Simulation summary

Compound & Symmetry & System & experiment & Theory & Remark & Result \\
\hline
In$_{5}$Al$_{3}$Pd$_{2}$Ce & Cm, monoclinic & +1.5% biaxial strain in the (100) plane & - & GGA-PBEsol & - & longest distance from Al to its first shell of neighbours 3.040 Å; strain normal to the (100) plane -1.496 % \\
L12 Ir$_{3}$Ti & Pm$\bar{3}$m, cubic & at 6 GPa & Ir3Ti (Pm-3m) at ambient pressure: volume = 14.21 Å³/atom (diffraction) & HISS & - & volume 14 Å³ per atom \\
AlAuSc & P$\bar{6}$2m, hexagonal & on the lattice of ScAuIn & - & GGA-PBEsol & - & calculated band gap 0.0 eV \\
C20H16Br2 & P-1 & at 3 GPa & C20H16Br2 (P-1) at ambient pressure: volume = 10.60 Å³/atom (133 K, diffraction) & rVV10 & - & volume 9 Å³ per atom \\
Ga$_{4}$CdP$_{4}$S & R3m, rhombohedral & -0.75% biaxial strain in the (10-10) plane & - & BEEF-vdW & - & calculated band gap 1.6 eV \\
urea (CH$_{4}$N$_{2}$O) & P$\bar{4}$2$_{1}$m, tetragonal & at 2 GPa & - & r2SCAN+rVV10 & - & hole mass (harmonic mean over directions) 4.330 m_e \\
ScAsO$_{3}$ & R3m, rhombohedral & - & - & MACE-MPA-0 (machine-learned potential) & - & energy of formation -2.5 eV per atom \\
HgInLaS3 & Cmcm & +1% [100] uniaxial strain & - & r²SCAN & - & volume 28 Å³ per atom \\
NaYBaTe$_{3}$ & Cmcm, orthorhombic & - & - & PET-OMAD-S (machine-learned potential) & without LO-TO splitting & top optical phonon 234 cm⁻¹ \\
AgK$_{5}$O$_{2}$Po & P4/mmm, tetragonal & - & - & r²SCAN & - & elastic constant C13 14.91 GPa; elastic constant C33 48.66 GPa; elastic constant C44 7.48 GPa; Poisson's ratio (Hill average) 0.298; longitudinal speed of sound in a polycrystal 3.389 km/s; transverse speed of sound in a polycrystal 1.819 km/s \\
Al$_{4}$SnRhSc & P4/mmm, tetragonal & -0.5% biaxial strain in the (100) plane & - & SevenNet-l3i5 (machine-learned potential) & - & volume 18 Å³ per atom \\
AlNiLa & P$\bar{6}$2m, hexagonal & +2.4% biaxial strain in the (0001) plane & - & r²SCAN & - & volume 20 Å³ per atom \\
Ba2ZnSeO6 & R-3m & - & - & mBJ & doubtful & hole mass (harmonic mean over directions) 2.529 m_e \\
In$_{2}$RuYb & Cmcm, orthorhombic & on the lattice of YbNiIn2 & - & GGA-PBEsol & - & density of states within about 0.2 eV of the Fermi level 1.421 states/eV per atom \\
Fe$_{3}$MnTe$_{4}$ & P$\bar{4}$2m, tetragonal & - & - & mBEEF & - & density of states within about 0.2 eV of the Fermi level 0.527 states/eV per atom; spin polarisation near the Fermi level -13.90 %; largest spin moment on one atom 3.673 μB \\
Cu$_{6}$TiZr$_{2}$Hf$_{3}$ & Cmm2, orthorhombic & - & - & GGA-PBEsol & - & energy of formation -0.1 eV per atom \\
Ti2BiAs & R-3m & - & - & r²SCAN & - & density of states within about 0.2 eV of the Fermi level 0.643 states/eV per atom; mean Fermi velocity 2.683 10⁵ m/s; shear modulus (Hill average) 51.06 GPa; Young's modulus (Hill average) 130.7 GPa; elastic constant C11 157.0 GPa; elastic constant C12 64.02 GPa \\
Au$_{3}$Ge & I4/mmm, tetragonal & - & - & GGA-PBEsol & - & energy of formation 0.0 eV per atom \\
CdCa$_{2}$O$_{3}$ & P$\bar{3}$m1, trigonal & - & - & r²SCAN & - & volume 14 Å³ per atom \\
C$_{6}$H$_{10}$N$_{2}$O$_{4}$ & Ibam, orthorhombic & - & a = 8.251, b = 12.409, c = 7.026 Å (293 K, diffraction, on the paper's own axes) & HSE06+D3 & - & lattice constant a 8.295 Å; lattice constant b 12.22 Å; lattice constant c 6.921 Å; density 1.649 g/cm³; mean distance to the nearest neighbour 1.125 Å; shortest distance from O to its first shell of neighbours 1.258 Å \\
AlCo$_{3}$Fe$_{2}$ & C2/m, monoclinic & - & - & HSE & - & density of states within about 0.2 eV of the Fermi level 0.307 states/eV per atom; spin polarisation near the Fermi level -19.83 %; largest spin moment on one atom 3.202 μB \\
GaCoSc$_{2}$ & P4/mmm, tetragonal & - & - & LDA & - & elastic constant C13 94.06 GPa; elastic constant C33 133.6 GPa; elastic constant C44 59.70 GPa; largest spin moment on one atom 0.000 μB; Poisson's ratio (Hill average) 0.329; longitudinal speed of sound in a polycrystal 5.465 km/s \\
Ru$_{3}$MoGe$_{4}$ & R3, rhombohedral & - & - & GGA-PBEsol & - & volume 14 Å³ per atom \\
ilmenite-type TiNiO$_{3}$ & - & - & formation enthalpy = -1201 kJ/mol, or -2.4904 eV/atom (298 K) & TM & doubtful: it includes the strain energy of another functional's geometry & energy of formation -2.2 eV per atom \\